First-principles data

At the r²SCAN+rVV10 level, tetragonal Bi₃PbIn₄ (I4/mcm) shows a volume of 29 Å³/atom. At the DFT-r2SCAN level, the (210) face of antiperovskite AlLa₃N shows a work function of 2.6 eV. At the an estimate of Ce³⁺'s light (PBEsol ΔSCF and a learned potential's force constants, scaled to measurement) level, monoclinic ordered LiBaMgAlGe₀.₅Si₀.₅N₄ (C2) shows an estimated energy of Ce³⁺'s 5d-4f emission of 2.09 eV. According to DFT-r2SCAN, monoclinic Pd₄Ni₄W₃ (C2/m) has a volume of 13 Å³/atom.